Calculated properties

| crystal | space group | theory | phonon-limited resistivity at 300 K [μΩ cm] | observed |
|---|---|---|---|---|
| YbCu2Si2 | I4/mmm | GGA-PBEsol | 8 | - |
| K2Cd2SnP | P4/nmm | GGA-PBEsol | 41 | - |
| fluorite-type lutetium dihydride | - | GGA-PBEsol | 12 | resistivity 9.3 μΩ cm (cubic fluorite, 295 K, four-probe resistivity) |
| LaIrAs | I41md | r²SCAN | 113 | - |
| ThCu2Si2 | I4/mmm | r²SCAN | 25 | - |
| SrCuSi | P63/mmc | GGA-PBEsol | 24 | - |
| LiPd2Sn | Fm-3m | r²SCAN | 9 | - |
| β1-Mg3In | - | r²SCAN | 10 | - |
| TaNb | Pm-3m | GGA-PBEsol | 14 | Nb0.5Ta0.5 (alloy, Im-3m): resistivity 16.66 μΩ cm (300 K, drawn wire) |
| osmium monoboride | P-6m2 | GGA-PBEsol | 8 | - |
| HfCd | P4/nmm | GGA-PBEsol | 23 | - |
| Li2PdAu2 | R-3m | r²SCAN | 4 | - |
| RhCu7Be8 | Pm-3m | r²SCAN | 10 | - |
| ZrSb | P213 | GGA-PBEsol | 20 | - |
| Mg3In2N | P-3m1 | r²SCAN | 20 | - |
| NaTl-type lithium aluminide | - | GGA-PBEsol | 35 | resistivity 21 μΩ cm (295 K) |